Simulation summary

PBE run on PbO2 (lead dioxide) (#150) finished: volume per atom = 14 Å^3/atom; vs experiment: PbO2 (P42/mnm): volume 13.87 Å³/atom (diffraction)
r2SCAN+rVV10 run on YAlI (#164) finished: volume per atom = 30 Å^3/atom
r2SCAN run on Zr5Pb2C3 (#166) finished: volume per atom = 18 Å^3/atom
HSEsol run on LuCuS2 (#166) finished: volume per atom = 18 Å^3/atom; vs experiment: LuCuS2 (Pnma): volume 20.06 Å³/atom (diffraction)
PBE run on Li2ZrP2 (#164) finished: volume per atom = 17 Å^3/atom
r2SCAN run on Nb2B3 (#63) finished: volume per atom = 10 Å^3/atom
r2SCAN+U run on MnTiO4 (#47) finished: volume per atom = 10 Å^3/atom
r2SCAN+rVV10 run on α-molybdenum trichloride (#12) finished: volume per atom = 23 Å^3/atom; vs experiment: volume 22.22 Å³/atom (diffraction)
r2SCAN run on Li3OF (#166) finished: volume per atom = 9 Å^3/atom
rev-vdW-DF2 run on Na2PdS2 (#36) finished: volume per atom = 20 Å^3/atom
r2SCAN+U run on Zn2FeCr3O8 (#166) finished: volume per atom = 10 Å^3/atom
r2SCAN run on ordered AcHf0.5Ti0.5O3 (#14) finished: volume per atom = 14 Å^3/atom
HSEsol run on CsInSn2Te6 (#162) finished: volume per atom = 42 Å^3/atom
r2SCAN run on Rb2PbThF8 (#6) finished: volume per atom = 18 Å^3/atom
r2SCAN+rVV10 run on Rb2CoCl4F2 (#139) finished: volume per atom = 23 Å^3/atom
r2SCAN0 run on MgHfF6 (#225) finished: volume per atom = 16 Å^3/atom
r2SCAN run on YAsTe (#62) finished: volume per atom = 25 Å^3/atom
rev-vdW-DF2 run on CaBi2Te2Se2 (R-3m) finished: volume per atom = 32 Å^3/atom
r2SCAN run on La3FeO6 (#36) finished: volume per atom = 16 Å^3/atom
r2SCAN run on B2 YIn finished: volume per atom = 26 Å^3/atom; vs experiment: volume 27.65 Å³/atom (diffraction)
PBE run on CrBeB4 (#216) finished: volume per atom = 7 Å^3/atom
PBE run on LaGeTe (#139) finished: volume per atom = 29 Å^3/atom
r2SCAN run on KLi(N3)2 (C2/m) finished: volume per atom = 15 Å^3/atom
r2SCAN run on Fe9Co7 (#221) finished: volume per atom = 11 Å^3/atom